Calculated properties

Hf2ZrCrN4 (space group Pmm2) | r²SCAN | net magnetic moment μ 0.37 μB per atom
Mn3Sn (space group P63/mmc, no. 194), (0001) biaxial strain, ε = +1% | PBE | net magnetic moment μ 1.32 μB per atom
CrNiAs (space group P-62m, no. 189), (0001) biaxial strain, ε = -3.6% | PBEsol | net magnetic moment μ 0.87 μB per atom; vs measured: CrNiAs (P-62m): net moment = 0.37 μB/atom (at 4.2 K, from magnetisation, by an Arrott plot, on a polycrystal)
Fe2CoAu (space group P4/mmm, no. 123) | PBEsol | net magnetic moment μ 1.83 μB per atom
Heusler MnCo2Sb (space group Fm-3m, no. 225) | PBEsol | net magnetic moment μ 1.48 μB per atom
RbMgNdHg (space group F-43m, no. 216) | PBEsol (remark: not the ground state; doubtful: the cells may be in different spin or electronic states, so their differences needn't come from the stated change) | net magnetic moment μ 1.02 μB per atom
VSnSe4 (space group P-3m1, no. 164), (0001) biaxial strain, ε = -2.4% | PBE+D3(BJ) | net magnetic moment μ 0.18 μB per atom
Sr2FeOsO6 (space group Fm-3m, no. 225), +3% (111) biaxial strain, out-of-plane dimension fixed | PBE (remark: doubtful) | net magnetic moment μ 0.64 μB per atom
Co3Ge2 (space group P-6m2, no. 187), +0.75% uniaxial deformation along [0001] | LDA | net magnetic moment μ 0.29 μB per atom
MnFeCoNi (space group Pmm2, no. 25), (001) biaxial strain, ε = -1.6% | PBEsol | net magnetic moment μ 0.90 μB per atom; vs measured: unstrained MnFeCoNi (fcc, Fm-3m): saturation moment per atom = 0.19 μB (as-cast, not at 0 K)
YFe2Sb2 (space group I4/mmm, no. 139) | PBE | net magnetic moment μ 1.07 μB per atom
CoF3 (space group R-3c, no. 167) | PBEsol | net magnetic moment μ 0.51 μB per atom